| compound | symmetry | system | experiment | method | calculated E_gap [eV] |
|---|---|---|---|---|---|
| orthorhombic GeNi2Si (1 0 0) | Pmn21, orthorhombic | 6.8 Å thick film | - | RPBE | 0.00 |
| wurtzite CdTe | P63mc | (10-10) surface, 15.8 Å film | CdTe (P63mc): band gap 1.47 eV (film, UV-Vis absorption) | PBEsol | 1.10 |